Calculated properties

* Cu2SnSe2Te in Imm2, no. 44: HSE06 (remark: doubtful: it includes the strain energy of another functional's geometry) energy of formation -0.34 eV/atom
* TlGaF6 in R-3: TASK mean electron mass 0.73 m_e
* ZnSb2O6 in C2/m, no. 12, keeping the ZnV2O6 lattice: LDA calculated smallest direct gap 1.152 eV; vs experiment: unstrained ZnSb2O6 (tri-rutile, P42/mnm): band gap 3.38 eV (single crystal, optical absorption)
* K2CdSiSe4 in I-42m, no. 121: PBE0 calculated band gap 2.47 eV
* CrFeSe2F2 in Pm: LDA calculated band gap 0.00 eV
* Cs2InF5 in P4/mmm: SevenNet-l3i5 (machine-learned potential) volume 24.7 Å³/atom
* Si4CSn3 in Pmm2: TM (remark: doubtful: it includes the strain energy of another functional's geometry) energy of formation 0.35 eV/atom
* CoSe in I4/m, no. 87: MACE-MPA-0 (machine-learned potential) volume 16.5 Å³/atom; vs experiment: CoSe (P63/mmc): volume 15.12 Å³/atom (diffraction)
* FePd2Cu in I4/mmm, spins up-up-down-down: rMGGAC largest spin moment on one atom 3.482 μB
* TiNbPd8 in P4/m, no. 83: PBEsol density 11.17 g/cm³, mean distance to the nearest neighbour 2.732 Å, lattice constant a 6.201 Å, lattice constant c 3.837 Å, mean distance from the Pd site to its 12 nearest neighbours 2.755 Å
* C3H5NSe2 in P-1, no. 2: rev-vdW-DF2 calculated band gap 2.54 eV
* NbMoCN in P3m1: PET-OMat-S (machine-learned potential) volume 10.9 Å³/atom